DFT results

When Te2Br (Pnma) is measured, the density is 5.8 g/cm³ (single crystal, X-ray density, X-ray diffraction). Calculations on ditellurium bromide (C2/m) with r2SCAN+rVV10 yield a volumetric mass density of 5.39 g/cm^3, a ΔE vs. competing phases of 23 meV atom⁻¹ and a cohesive energy of 2.32 eV/atom. With r2SCAN+rVV10, we obtain for HfZrI4 (P2/m) a heat of formation of -0.76 eV/atom. With HSE06 hybrid DFT, we obtain for fergusonite terbium niobate (remark: 4f levels left out) a computed VBM–CBM gap of 5.33 eV. With r2SCAN meta-GGA, we obtain for CsCo(CO3)2 (R-3) a V/N of 13.0 Å³/atom. Calculations on Cr3ReO6F2 (Cmmm) with r2SCAN meta-GGA yield a volumetric mass density of 6.35 g/cm^3, a ΔE vs. competing phases of 48 meV atom⁻¹ and a cohesive energy of 5.39 eV/atom. Calculations on MnCo (Pm-3m) with r2SCAN meta-GGA yield a maximum local magnetic moment of 3.02 Bohr magnetons, a magnetization of 2.05 T and a magnitude of the spin polarization at the Fermi level of 85 %. In the lab, CsLiF2 (C2/c) shows a volume of 17.88 Å³/atom (diffraction). Calculations on CsLiF2 (C2/c) with r2SCAN meta-GGA yield a V/N of 17.8 Å³/atom. Calculations on LiMgCl3 (C2/m) with r2SCAN0 yield a computed smallest direct gap of 8.35 eV, a volumetric mass density of 2.25 g/cm^3 and a ΔE vs. competing phases of 22 meV atom⁻¹.